Simulation summary

CdZn3Se4 in P-43m by HSE06 => calculated E<sub>g</sub> 2.05 eV; vs expt.: CdZn3Se4 (alloy, F-43m): band gap 2.46 eV (film, 15 K, photoluminescence)
double perovskite Ca<sub>2</sub>MgWO<sub>6</sub> by HSE06 => calculated E<sub>g</sub> 4.94 eV